Computed values

Crystal; Space group; System; Functional; Remark; Energy of formation [eV/atom]; expt.
BiSbSe3; -; nanosheet; GGA-PBE; -; -0.32; -
chalcopyrite zinc germanium phosphide; -; -; GGA-PBE; -; -0.23; formation enthalpy -96.7 kJ/mol
Zr2HfCN2; P3m1; -; r²SCAN; -; -1.74; -
GeSb2Se4; R3m; nanosheet, 1-layer-thick film; r²SCAN+rVV10; doubtful: it includes the strain energy of another functional's geometry; -0.19; -
ZnMgSi2O6; R3; -; revPBE+D3; -; -2.36; -
In5AlAs2Sb4; Pm; -; GGA-PBE; -; -0.16; -
Zn3Cd3Se3TeS2; Cm; -; GGA-PBE; doubtful: it includes the strain energy of another functional's geometry; -0.59; -
SnGe2Si3C6; P-62m; -; DFT-LDA; -; 0.78; -
HfZr3S8; C222; -; r²SCAN; -; -1.71; -
Ca3SSe2; P-6m2; -; GGA-PBE; -; -1.98; -
Ti2Te2P; R-3m; nanosheet, 1-layer-thick film; PET-OMAD-S (machine-learned potential); doubtful: it includes the strain energy of another functional's geometry; -0.95; -
Sn4Pb2S3Se3; Pm; -; DFT-LDA; -; -0.47; -
Al4CdZnO8; F-43m; -; DFT-LDA; -; -3.05; -
RhO2; P42/mnm; -; MACE-MPA-0 (machine-learned potential); -; -0.94; formation enthalpy -245 kJ/mol (extrapolated from measurements at 850 to 1,050 K, at 298 K, from a solid-state electrochemical cell's emf)
Sn3Si5Ge4; P31m; -; r²SCAN; -; 0.14; -
CdBaPF; P4/nmm; -; BLYP; doubtful: it includes the strain energy of another functional's geometry; -1.95; -
AlGa5N6; R3; -; GGA-PBE; -; -0.60; -
FeB-type titanium monosilicide; Pnma; -; GGA-PBE; -; -0.77; formation enthalpy -39.2 kcal/mol (orthorhombic)
MoTaZr; Cmmm; -; GGA-PBE; -; 0.08; -
SiCO4; C2221; -; GGA-PBEsol; -; -1.86; -
rock-salt TiN; Fm-3m; -; DFT-LDA; doubtful: it includes the strain energy of another functional's geometry; -2.16; formation enthalpy -334 kJ/mol
PdCoSi2; P21/m; -; PET-OMat-S (machine-learned potential); -; -0.53; -
Pt4KCsSe6; R3m; -; GGA-PBEsol; -; -0.63; -
Pd2SiGe; Pmc21; -; AM05; doubtful: it includes the strain energy of another functional's geometry; -0.52; -
ordered Mg0.5Zn0.5O; I41/amd; -; DFT-LDA; doubtful: it includes the strain energy of another functional's geometry; -2.19; -
WMoO6; Amm2; -; rev-vdW-DF2; -; -2.14; -
thorite (thorium silicate); -; -; MACE-MPA-0 (machine-learned potential); -; -3.54; formation enthalpy -2144 kJ/mol (powder, 298 K, oxide melt solution calorimetry)
ScGeBiTe4; R3m; -; DFT-LDA; -; -0.52; -
Cd3Hg2Zn2Te7; R3m; -; GGA-PBE; -; -0.36; -
ordered In0.5Ga0.5Se; C2/m; nanosheet, 1-layer-thick film; PET-OMat-S+D3(BJ) (machine-learned potential); -; -0.36; -
ZnBa2TeO6; Fm-3m; -; MACE-MPA-0 (machine-learned potential); -; -2.12; -
Tl2O (thallium(I) oxide); R-3m; nanosheet, 1-layer-thick film; r²SCAN+D4; -; -0.64; -